Calculated properties

r²SCAN run on As2O6Sr (P-31m, no. 162), at 7.5 GPa finished: atomic volume = 11.8 A^3/atom
PBEsol run on K2O6PoZr (Fm-3m, no. 225) finished: min. optical phonon freq. at Γ (imag. as negative) = 73.17 cm-1, optical anisotropy Δn (ne − no) = 0.000
r²SCAN run on B1 scandium phosphide finished: vL (polycrystal) = 7.627 km/s, transverse elastic wave velocity in the polycrystal = 4.555 km/s, Debye temperature from elastic constants = 563.8 K
PBEsol run on magnesium metavanadate (MgV2O6) (C2/m, no. 12) (remark: doubtful: this method may have relaxed the cell to another structure than the given one) finished: atomic volume = 13.2 A^3/atom [experiment: volume = 11.28 Å³/atom (diffraction)]